Simulation summary

formula & space group & system & method & remark & ω_max(Γ) [cm-1] & measured \\
\hline
4H-zinc sulfide & - & -0.75% (0001) biaxial strain & PBE+D3(BJ) & without LO-TO splitting & 350 & unstrained ZnS (F-43m): highest zone-centre phonon 277 cm⁻¹ (Raman scattering at room temperature) \\
ordered Si2.25Ge0.75N4 & P1 & - & DFT-r2SCAN & without LO-TO splitting & 1033 & - \\